Simulation summary

[PET-OMat-S+D3(BJ) (machine-learned potential)] Al4SbPS3 in P-6m2, no. 187, at 8 GPa: atomic volume = 18.5 Å3/atom
[PET-MAD-S 1.6 (machine-learned potential)] AgGaSiO4 in I212121, no. 24, at 3 GPa: atomic volume = 11.8 Å3/atom
[PBE+D3(BJ)] BiSb3Te6 in R3m, no. 160, +3% biaxial strain in the (010) plane: atomic volume = 33.3 Å3/atom
[PET-OMat-S (machine-learned potential)] KLaZr2Se6 in P4/mmm, no. 123, at 3 GPa: atomic volume = 27.4 Å3/atom
[PET-OMAD-S (machine-learned potential)] CdZn2Se3 in P3m1: atomic volume = 24.2 Å3/atom
[DFT-r2SCAN] NaVPO5 in C2/c, no spin: atomic volume = 10.8 Å3/atom [experimental value: NaVPO5 (P21/c): volume = 11.10 Å³/atom (293 K, diffraction)]
[DFT-PBE] MoOBr in F-43m, no. 216 (remark: not the ground state): atomic volume = 22.6 Å3/atom
[DFT-PBEsol] CsCl (caesium chloride) in P63/mmc, no. 194: atomic volume = 50.2 Å3/atom [experimental value: CsCl (Pm-3m): volume = 34.84 Å³/atom (diffraction)]
[DFT-PBEsol] ordered Ga0.5Al0.5Sb in P3m1, no. 156: atomic volume = 29.0 Å3/atom
[SevenNet-0 (machine-learned potential)] BaMnSb2 in I4/mmm, no. 139, at 3 GPa: atomic volume = 28.8 Å3/atom [experimental value: BaMnSb2 (I4/mmm) at ambient pressure: volume = 31.22 Å³/atom (diffraction)]
[vdW-DF-C09] ScBN2 in R3m, no. 160: atomic volume = 9.9 Å3/atom
[DFT-PBEsol] InGa5N6 in Cm, no. 8, +2% uniaxial strain along [001]: atomic volume = 12.1 Å3/atom
[PET-MAD-S 1.6 (machine-learned potential)] ordered Sn0.5Ge1.5Pb in I-4m2, no. 119: atomic volume = 31.2 Å3/atom
[DFT-PBE] LaCaAlTiO6 in F-43m, no. 216: atomic volume = 11.4 Å3/atom
[PBE+D3(BJ)] AlBNP in P-6m2, no. 187, -2% biaxial strain in the (0001) plane: atomic volume = 13.5 Å3/atom
[revPBE+D3(BJ)] wurtzite AlN in P63mc: atomic volume = 10.3 Å3/atom [experimental value: volume = 10.43 Å³/atom (diffraction)]
[SevenNet-l3i5 (machine-learned potential)] Pb2NbTiO6 in R3m, no. 160: atomic volume = 13.3 Å3/atom
[DFT-PBEsol] RuCoSi4 in R-3m, at 2 GPa: atomic volume = 13.5 Å3/atom
[DFT-r2SCAN] LuAl3C3 in P63/mmc, no. 194: atomic volume = 12.1 Å3/atom
[PBE+D3(BJ)] SbVSe4 in P-6m2, no. 187: atomic volume = 22.3 Å3/atom
[DFT-PBEsol] hexagonal molybdenum monophosphide, at 1.5 GPa: atomic volume = 14.1 Å3/atom [experimental value: MoP (P-6m2) at ambient pressure: volume = 14.35 Å³/atom (diffraction)]
[SevenNet-0 (machine-learned potential)] ordered Ta0.5Nb0.5Mo2 in F-43m, no. 216: atomic volume = 17.4 Å3/atom
[SevenNet-0 (machine-learned potential)] RuNiGe4 in R-3m, no. 166, +1% biaxial strain in the (11-20) plane: atomic volume = 16.7 Å3/atom
[r2SCAN+D3(BJ)] SnMoO5 in Amm2, no. 38, at 15 GPa: atomic volume = 12.9 Å3/atom